SrSO4·H2O (space group P32)
functional: r2SCAN+rVV10
V/N: 11.2 Å^3/atom

K2FeF5 (space group Pnma)
functional: r2SCAN+U
V/N: 14.9 Å^3/atom
lab value: volume 15.15 Å³/atom (296 K, diffraction)

Cs2WCl6 (space group I4/mmm)
functional: r2SCAN+rVV10
V/N: 29.3 Å^3/atom
lab value: Cs2WCl6 (Fm-3m): volume 29.87 Å³/atom (293 K, diffraction)

Ti2Cu2In (space group I4/mmm)
functional: r2SCAN
V/N: 15.7 Å^3/atom

MnZn3 (space group C222)
functional: PBE
V/N: 14.9 Å^3/atom
lab value: MnZn3 (Pm-3m): volume 14.38 Å³/atom (diffraction)

LiSrScF6 (space group P21/c)
functional: r2SCAN
V/N: 13.5 Å^3/atom

CuTeSeBr (space group P212121)
functional: r2SCAN+rVV10
V/N: 27.9 Å^3/atom

KPt3IrO8 (space group R-3m)
functional: r2SCAN
V/N: 16.4 Å^3/atom

ZnPdO3 (space group R3c)
functional: vdW-DF-cx
V/N: 10.4 Å^3/atom

MoO2Br2 (space group Fmm2)
functional: r2SCAN+rVV10
V/N: 22.4 Å^3/atom

CsOsTeO6 (space group P4122)
functional: r2SCAN+rVV10
V/N: 14.7 Å^3/atom

Li2MoNF5 (space group P-1)
functional: r2SCAN
V/N: 13.0 Å^3/atom

Nb3N (space group R-3c)
functional: r2SCAN
V/N: 14.9 Å^3/atom

KCrTe2 (space group Fd-3m)
functional: r2SCAN
V/N: 29.2 Å^3/atom

Sr2CoO3F (space group Fmm2)
functional: r2SCAN+U+rVV10
V/N: 13.5 Å^3/atom

MgAgAs-type HoAuSn
functional: r2SCAN
V/N: 24.6 Å^3/atom
lab value: volume 24.22 Å³/atom (diffraction)